DFT results

* O6 Si2 Sn1 (#5): LDA mean atomic volume 13 Å³ per atom
* Bi1 La1 O6 Ti2 (#155), -0.8% (0001) biaxial strain: PBEsol mean atomic volume 12 Å³ per atom
* TaNb2N3 (P-6m2), +3% biaxial strain in the (0001) plane: revTPSS mean atomic volume 12 Å³ per atom
* Ta2MoSi6 (Immm): PBE mean atomic volume 14 Å³ per atom
* Al1 Ga6 In1 Sb8 (#216), +2% (110) biaxial strain: r²SCAN mean atomic volume 31 Å³ per atom
* Cd2SeTe (R-3m): PBE mean atomic volume 26 Å³ per atom
* B1 TiC: r²SCAN mean atomic volume 10 Å³ per atom; vs expt.: volume 10.13 Å³/atom (diffraction)
* Sr2HfSnO6 (P4/mmm), at 10 GPa: PBEsol mean atomic volume 13 Å³ per atom
* C2 Hf1 Zr1 (#166): PET-OMat-S (machine-learned potential) mean atomic volume 13 Å³ per atom
* Na2MgSe2 (Ibam), +1.2% uniaxial strain along [001]: PBEsol mean atomic volume 25 Å³ per atom
* PX-phase PbTiO₃, +1.2% (001) biaxial strain: SevenNet-l3i5 (machine-learned potential) mean atomic volume 16 Å³ per atom; vs expt.: unstrained PbTiO3 (I4/m): volume 14.65 Å³/atom (293 K, diffraction)
* Ag2 Ba1 Te4 Zr1 (#35), uniaxial strain ∥ [100]: +1%: SevenNet-l3i5 (machine-learned potential) mean atomic volume 36 Å³ per atom
* Co5 Nb1 Ta2 Ti2 (#123), +1.5% (110) biaxial strain: PBEsol mean atomic volume 13 Å³ per atom
* Ge1 Ti1 (#216): PBEsol mean atomic volume 24 Å³ per atom
* B2 Fe1 Ni1 (#11), uniaxial strain ∥ [100]: +0.75%: MACE-MPA-0 (machine-learned potential) mean atomic volume 8 Å³ per atom
* WMoN2 (P-3m1), +1% biaxial strain in the (10-10) plane: MACE-MPA-0 (machine-learned potential) mean atomic volume 10 Å³ per atom
* CuAuTe (Cmcm): PBEsol mean atomic volume 22 Å³ per atom
* Cu2 In2 S1 Se3 (#5), uniaxial strain ∥ [010]: -0.8%: PBE mean atomic volume 24 Å³ per atom
* Re1 S4 Ti1 (#187): PBE+D3(BJ) mean atomic volume 18 Å³ per atom
* tetragonal perovskite SrTaNO₂, -1.2% (001) biaxial strain: PET-MAD-S 1.6 (machine-learned potential) mean atomic volume 13 Å³ per atom
* MgAg5Cd4 (P4/mmm), -1% biaxial strain in the (110) plane: PET-OMAD-S (machine-learned potential) mean atomic volume 18 Å³ per atom
* S1 Te1 W1 (#187), -2.4% (0001) biaxial strain: LDA mean atomic volume 20 Å³ per atom
* Mg1 N2 Sn1 (#156): PBEsol mean atomic volume 14 Å³ per atom
* Al1 Co1 N2 Ti4 (#187), uniaxial strain ∥ [0001]: +1.5%: PET-OMAD-S (machine-learned potential) mean atomic volume 12 Å³ per atom
* Cl3 Sn1 (#162): PBE+D3(BJ) mean atomic volume 28 Å³ per atom
* B2 MgAg (#221), P = 4 GPa: vdW-DF-C09 mean atomic volume 17 Å³ per atom; vs expt.: MgAg (Pm-3m) at ambient pressure: volume 18.16 Å³/atom (diffraction)
* O14 P4 Pb1 V2 (#2): PBEsol+U mean atomic volume 12 Å³ per atom; vs expt.: volume 12.33 Å³/atom (diffraction)
* rock-salt PbSe (Fm-3m): SevenNet-l3i5 (machine-learned potential) mean atomic volume 30 Å³ per atom; vs expt.: volume 28.71 Å³/atom (diffraction)
* I1 Mg2 P1 (#160): PET-OMat-S+D3(BJ) (machine-learned potential) mean atomic volume 29 Å³ per atom
* Al2 N1 P1 (#156), P = 5 GPa: PBEsol mean atomic volume 14 Å³ per atom
* As1 Ga2 In2 Sb3 (#6), -1% (100) biaxial strain: LDA mean atomic volume 29 Å³ per atom
* alpha-CsPbI₃ (#221), P = 2 GPa: PET-OMat-S (machine-learned potential) mean atomic volume 47 Å³ per atom; vs expt.: CsPbI3 (Pnma) at ambient pressure: volume 47.46 Å³/atom (295 K, diffraction)